Simulation summary

EAM (force field) run on B11 TiCu, -1.2% biaxial strain in the (100) plane (remark: without LO-TO splitting) finished: top optical phonon = 267 cm-1
PET-OMat-S (machine-learned potential) run on ordered Sn₀.₅Ge₀.₂₅Si₀.₂₅ (space group C2, monoclinic), -1.2% uniaxial strain along [100] (remark: without LO-TO splitting) finished: top optical phonon = 417 cm-1
r2SCAN run on ZrO2 (space group P42/nmc) (remark: without LO-TO splitting) finished: top optical phonon = 647 cm-1; vs experimental value: highest zone-centre phonon 648 cm⁻¹ (tetragonal, powder, Raman spectroscopy)
HSE06 run on Nb2Cr3Mo (space group R-3m), -0.5% biaxial strain in the (0001) plane (remark: without LO-TO splitting) finished: top optical phonon = 400 cm-1
MACE-MPA-0 (machine-learned potential) run on Ba3HfZr2O9 (space group P-3m1) (remark: without LO-TO splitting) finished: top optical phonon = 744 cm-1
r2SCAN run on Sr₄PtAu (space group P4/mmm, tetragonal) (remark: without LO-TO splitting) finished: top optical phonon = 140 cm-1
PBEsol run on Cu2O (space group Pn-3m), +1.5% uniaxial strain along [110] (remark: without LO-TO splitting) finished: top optical phonon = 655 cm-1; vs experimental value: unstrained Cu2O (cuprite, Pn-3m): highest zone-centre phonon 605 cm⁻¹ (single crystal, infrared reflectance with Kramers-Kronig transformation)
MACE-MPA-0 (machine-learned potential) run on CaCo₂Si₂ (space group I4/mmm, tetragonal), +3% uniaxial strain along [110] (remark: without LO-TO splitting) finished: top optical phonon = 330 cm-1
HSE06 run on SrCuFeB₂ (space group I4̄m2, tetragonal) (remark: doubtful; without LO-TO splitting) finished: top optical phonon = 569 cm-1
rVV10 run on SnVTe₄ (space group P6̄m2, hexagonal) (remark: without LO-TO splitting) finished: top optical phonon = 263 cm-1
PBEsol run on MoS₃ (space group Imma, orthorhombic), -2% biaxial strain in the (001) plane (remark: without LO-TO splitting) finished: top optical phonon = 470 cm-1
PET-OMAD-S (machine-learned potential) run on SnGeS4 (space group I-4), +4.5% biaxial strain in the (100) plane (remark: without LO-TO splitting) finished: top optical phonon = 375 cm-1
PBEsol run on LiYC (space group F4̄3m, cubic) (remark: without LO-TO splitting) finished: top optical phonon = 444 cm-1
vdW-DF2 run on BeHg₄Se₅ (space group I4̄, tetragonal) (remark: without LO-TO splitting) finished: top optical phonon = 369 cm-1
r2SCAN run on chalcopyrite AgAlSe₂, +2% uniaxial strain along [100] (remark: without LO-TO splitting) finished: top optical phonon = 361 cm-1
AM05 run on Li₂TeF₆ (space group P3̄1m, trigonal) (remark: without LO-TO splitting) finished: top optical phonon = 510 cm-1